Calculated properties

* Ba₂Bi₂O₂Te₃ [C2/m, no. 12]: GGA-PBEsol mean atomic volume 29.3 Å^3/atom
* TaNbAu₁₀ [C2/m, no. 12]: r²SCAN mean atomic volume 17.6 Å^3/atom
* HfN [P63/mmc]: GGA-PBEsol (remark: doubtful: two programs disagree under PBEsol) mean atomic volume 11.3 Å^3/atom; vs experimental value: HfN (Fm-3m): volume = 11.53 Å³/atom (diffraction)
* Y3CuZn2Al3 [P-62m]: r²SCAN mean atomic volume 19.7 Å^3/atom
* Rh₃Cu₆InSn₂ [C2/m, no. 12]: r²SCAN mean atomic volume 14.2 Å^3/atom
* Al₂LaZn₃ [P6/mmm, no. 191]: r2SCAN-L mean atomic volume 18.6 Å^3/atom
* Sn₂Ge₅C [Cmm2, no. 35], -0.8% biaxial strain in the (100) plane: PET-OMat-S (machine-learned potential) mean atomic volume 23.0 Å^3/atom
* Sc6Li2CdGa3 [Immm]: HSE06 mean atomic volume 19.6 Å^3/atom
* Cu4Cd2SiGeS8 [Pm]: r²SCAN mean atomic volume 19.4 Å^3/atom
* SrCaBi₂O₆ [R3, no. 146]: PBEsol+D3(BJ) mean atomic volume 14.7 Å^3/atom
* Hf₃TaPt₈ [Immm, no. 71]: GGA-PBEsol mean atomic volume 16.6 Å^3/atom
* ZrMn₂B₄ [Imm2, no. 44]: r²SCAN mean atomic volume 9.8 Å^3/atom